trigonal Te: calculated and measured properties

### Lattice constant c
| source | value | notes |
|---|---|---|
| vdW-DF-cx | 6.002 Å | calculated |
| DFT-r2SCAN | 5.911 Å | calculated |
| r²SCAN+D3(BJ) | 5.924 Å | calculated |
| DFT-PBEsol | 5.955 Å | calculated |
| LAK | 5.843 Å | calculated |
| DFT-HSE06 | 5.806 Å | calculated |
| PBE0 | 5.769 Å | calculated |
| DFT-PBE | 5.954 Å | calculated |
| vdW-DF2 | 6.052 Å | calculated |
| rVV10 | 6.032 Å | calculated |
| BLYP | 5.914 Å | calculated |
| optB86b-vdW | 6.001 Å | calculated |
| DFT (LDA) | 5.927 Å | calculated |
| PBE+D3(BJ) | 5.967 Å | calculated |
| expt. | 5.926 Å | hexagonal A8 |

### Thermal expansion at 300 K
| source | value | notes |
|---|---|---|
| r²SCAN+rVV10 | 20 10⁻⁶/K | calculated |
| r²SCAN+rVV10, quasi-harmonic to first order | 19.8 10⁻⁶/K | calculated |
| expt. | 16.8 10⁻⁶/K | hexagonal, 293 K |
| expt. | 16.75 10⁻⁶/K | 313 K |
| expt. | 17 10⁻⁶/K | hexagonal, polycrystal, 295 K |

### Grüneisen parameter at 300 K
| source | value | notes |
|---|---|---|
| r²SCAN+rVV10 | 1.02 | calculated |
| r²SCAN+rVV10, quasi-harmonic to first order | 1.02 | calculated |
| r²SCAN+rVV10, quasi-harmonic to first order, by r²SCAN with dispersion forces | 1.01 | calculated |
| expt. | 1.28 | 298 K |
| expt. | 0.83 | trigonal, 298 K |
| expt. | 0.92 | 298 K |

### C13
| source | value | notes |
|---|---|---|
| PET-OMat-S (machine-learned potential) | 20.6 GPa | calculated |
| r²SCAN+D3(BJ) | 21.7 GPa | calculated |
| DFT (LDA) | 35.78 GPa | calculated |
| PBE+D3 | 26.16 GPa | calculated |
| RPBE+D3 | 19.22 GPa | calculated |
| PBEsol+D4 | 40.25 GPa | calculated |
| DFT-PBE | 19.96 GPa | calculated |
| DFT-r2SCAN | 17 GPa | calculated |
| AM05 | 29.53 GPa | calculated |
| r²SCAN+rVV10 | 23.07 GPa | calculated |
| PET-MAD-S 1.6 (machine-learned potential) | 17.64 GPa | calculated |
| r²SCAN+rVV10 and r²SCAN | 23.1 GPa | calculated |
| PBE+D3(BJ) | 33.28 GPa | calculated |
| DFT-PBEsol | 33.76 GPa | calculated |
| expt. | 24.9 GPa | trigonal, single crystal, constant electric field |

### Longitudinal speed of sound
| source | value | notes |
|---|---|---|
| r²SCAN+D3(BJ) | 2.638 km/s | calculated |
| SevenNet-l3i5 (machine-learned potential) | 2.372 km/s | calculated |
| DFT-PBE | 2.587 km/s | calculated |
| PBE+D3(BJ) | 3.21 km/s | calculated |
| PBEsol+D4 | 3.428 km/s | calculated |
| PET-OMat-S (machine-learned potential) | 2.57 km/s | calculated |
| r²SCAN+D4 | 2.549 km/s | calculated |
| DFT-PBEsol | 3.204 km/s | calculated |
| PET-MAD-S 1.6 (machine-learned potential) | 2.214 km/s | calculated |
| r²SCAN+D3(BJ)-ATM | 2.582 km/s | calculated |
| AM05 | 3.093 km/s | calculated |
| DFT-r2SCAN | 2.309 km/s | calculated |
| DFT (LDA) | 3.335 km/s | calculated |
| PET-OMat-S+D3(BJ) (machine-learned potential) | 2.788 km/s | calculated |
| expt. | 2610 m/s, or 2.61 km/s | - |

### Volume
| source | value | notes |
|---|---|---|
| rSCAN | 35.78 Å³/atom | calculated |
| revTPSS | 33.86 Å³/atom | calculated |
| OFR2 | 33.07 Å³/atom | calculated |
| r²SCAN-L | 36.88 Å³/atom | calculated |
| DFT-PBEsol | 31.91 Å³/atom | calculated |
| DFT-HSE06 | 35.79 Å³/atom | calculated |
| r²SCAN0 | 38.55 Å³/atom | calculated |
| LAK | 42.36 Å³/atom | calculated |
| DFT-PBE | 34.98 Å³/atom | calculated |
| optB86b-vdW | 33.3 Å³/atom | calculated |
| PBE0 | 37.35 Å³/atom | calculated |
| PBE+D4 | 32.62 Å³/atom | calculated |
| SevenNet-l3i5+D3(BJ) (machine-learned potential) | 32.15 Å³/atom | calculated |
| DFT (LDA) | 31.42 Å³/atom | calculated |
| expt. | 33.99 Å³/atom | diffraction |
| expt. | 33.77 Å³/atom | diffraction |
| expt. | 34.00 Å³/atom | diffraction |
| expt. | 33.94 Å³/atom | diffraction |

### Highest zone-center phonon (calculated without LO-TO splitting)
| source | value | notes |
|---|---|---|
| DFT (LDA) | 124.6 cm⁻¹ | calculated |
| DFT-PBE | 129.7 cm⁻¹ | calculated |
| PET-OMAD-S (machine-learned potential) | 130 cm⁻¹ | calculated |
| rSCAN | 141.5 cm⁻¹ | calculated |
| PBEsol+D3 | 126.9 cm⁻¹ | calculated |
| DFT-r2SCAN | 142.2 cm⁻¹ | calculated |
| TPSS | 132.8 cm⁻¹ | calculated |
| SCAN | 130.9 cm⁻¹ | calculated |
| vdW-DF-C09 | 116 cm⁻¹ | calculated |
| PBE+SOC | 125.7 cm⁻¹ | calculated |
| r²SCAN+rVV10 | 136.9 cm⁻¹ | calculated |
| PBE+rVV10L | 125.9 cm⁻¹ | calculated |
| vdW-DF-cx | 125 cm⁻¹ | calculated |
| DFT-PBEsol | 125.6 cm⁻¹ | calculated |
| expt. | 141 cm⁻¹ | Raman at room temperature |
| expt. | 142 cm⁻¹ | crystalline tellurium, Raman scattering |

### Density
| source | value | notes |
|---|---|---|
| PBE+D3(BJ) | 6.614 g/cm³ | calculated |
| r²SCAN+rVV10 | 6.19 g/cm³ | calculated |
| DFT-PBE | 6.056 g/cm³ | calculated |
| DFT-PBEsol | 6.616 g/cm³ | calculated |
| DFT (LDA) | 6.743 g/cm³ | calculated |
| r²SCAN+D3(BJ) | 6.141 g/cm³ | calculated |
| r²SCAN+D4 | 6.08 g/cm³ | calculated |
| expt. | 6.25 g/cm³ | metallic, 293 K |
| expt. | 6.24 g/cm³ | hexagonal-rhombohedral, 293 K |
| expt. | 6.2 g/cm³ | A8, 293 K |
| expt. | 6237 kg/m³, or 6.237 g/cm³ | hexagonal, 298 K |

### C33
| source | value | notes |
|---|---|---|
| PET-OMat-S (machine-learned potential) | 49.28 GPa | calculated |
| PBE+D3 | 75.17 GPa | calculated |
| MS2 | 77.56 GPa | calculated |
| PET-MAD-S 1.6 (machine-learned potential) | 45.06 GPa | calculated |
| DFT-PBE | 63.64 GPa | calculated |
| r²SCAN+D3(BJ)-ATM | 68.53 GPa | calculated |
| PET-MAD-S 1.6+D3(BJ) (machine-learned potential) | 48.37 GPa | calculated |
| PBE+D3(BJ) | 86.73 GPa | calculated |
| PBE+D4 | 84.96 GPa | calculated |
| DFT-PBEsol | 88.38 GPa | calculated |
| DFT-r2SCAN | 61.14 GPa | calculated |
| optB88-vdW | 68.24 GPa | calculated |
| DFT (LDA) | 89.16 GPa | calculated |
| r²SCAN+rVV10 and r²SCAN | 71.8 GPa | calculated |
| expt. | 70.8 GPa | single crystal |
| expt. | 71.7 GPa | single crystal |
| expt. | 72 GPa | - |
| expt. | 71 GPa | single crystal |

### Band gap
| source | value | notes |
|---|---|---|
| GW (G0W0 from PBE) | 0.47 eV | calculated |
| rev-vdW-DF2 | 0.00 eV | calculated |
| DFT-HSE06 | 0.60 eV | calculated |
| r²SCANh, on the r²SCAN+rVV10 structure | 0.68 eV | calculated |
| GLLB-SC | 0.38 eV | calculated |
| CAM-B3LYP, on the r²SCAN+rVV10 structure | 2.87 eV | calculated |
| mBJ, on the r²SCAN+rVV10 structure | 0.37 eV | calculated |
| GW (G0W0 from PBEsol) | 0.44 eV | calculated |
| DFT-PBE | 0.17 eV | calculated |
| DFT (LDA) | 0.00 eV | calculated |
| r²SCAN+rVV10 | 0.31 eV | calculated |
| PBE0 | 1.73 eV | calculated |
| PBE+D2 | 0.00 eV | calculated |
| DFT-PBEsol | 0.00 eV | calculated |
| expt. | 0.33 eV | - |
| expt. | 0.34 eV | crystalline Te |
| expt. | 0.32 eV | trigonal, quoted from earlier literature |